DFT results

- monoclinic Ir2SnO7 in P21/c, monoclinic: r2SCAN+rVV10 volume 11.3 Å³ per atom
- GaSiAsO5 in P1: r2SCAN+rVV10 volume 13.0 Å³ per atom
- hexagonal ZnSi2O5 in P6/mmm, hexagonal: r2SCAN volume 17.1 Å³ per atom
- tetragonal Zn2NiMnHfGe4 in P4/nmm, tetragonal: r2SCAN volume 16.5 Å³ per atom
- monoclinic Ga2PtCoTe6 in P21/m, monoclinic: r2SCAN+rVV10 volume 27.3 Å³ per atom
- orthorhombic Au2Ca2O3 in Ibam, orthorhombic: r2SCAN volume 16.4 Å³ per atom
- monoclinic ZrNi2S4 in P2/m, monoclinic: r2SCAN+rVV10 volume 17.2 Å³ per atom
- tetragonal Y2Se3 (yttrium sesquiselenide) in P42/nmc, tetragonal: r2SCAN+rVV10 volume 25.2 Å³ per atom
- trigonal GaCu2Ge in P-3m1, trigonal: r2SCAN volume 15.4 Å³ per atom
- tetragonal ZrBe2Y2O7 in P-421m, tetragonal: r2SCAN volume 11.8 Å³ per atom
- rhombohedral PbTcNa2 in R3m, rhombohedral: r2SCAN volume 25.4 Å³ per atom
- monoclinic V2SnO5 in C2/c, monoclinic: r2SCAN+U+rVV10 volume 11.1 Å³ per atom
- hexagonal AuLaSe in P63/mmc, hexagonal: r2SCAN+rVV10 volume 24.5 Å³ per atom
- orthorhombic Hf2Si (dihafnium silicide) in Pnma, orthorhombic: r2SCAN volume 19.0 Å³ per atom
- Tc5RuSb in P4/mmm: r2SCAN volume 16.3 Å³ per atom
- monoclinic Ru2MnCrBa2H12 in Pc, monoclinic: r2SCANh volume 11.5 Å³ per atom
- cubic FeCo2Si in Fm-3m, cubic: r2SCAN volume 10.9 Å³ per atom
- orthorhombic Si3N4 (silicon nitride) in Imma, orthorhombic: r2SCAN volume 8.3 Å³ per atom [observed: Si3N4 (P63/m): volume = 10.39 Å³/atom (150 K, diffraction)]
- orthorhombic MgSe (magnesium selenide) in Fddd, orthorhombic, non-spin-polarized: r2SCAN volume 32.3 Å³ per atom
- hexagonal SnSrC in P63/mmc, hexagonal: r2SCAN volume 27.3 Å³ per atom
- orthorhombic Pd2NbYSe5 in Pmm2, orthorhombic: r2SCAN+rVV10 volume 22.3 Å³ per atom
- Bi2MnSnS6 in C2/m: r2SCAN+rVV10 volume 23.8 Å³ per atom
- trigonal V2In4Fe8SrO24 in P-3m1, trigonal: r2SCAN+U volume 12.3 Å³ per atom
- SrFeAsO in P4/nmm: r2SCAN volume 20.7 Å³ per atom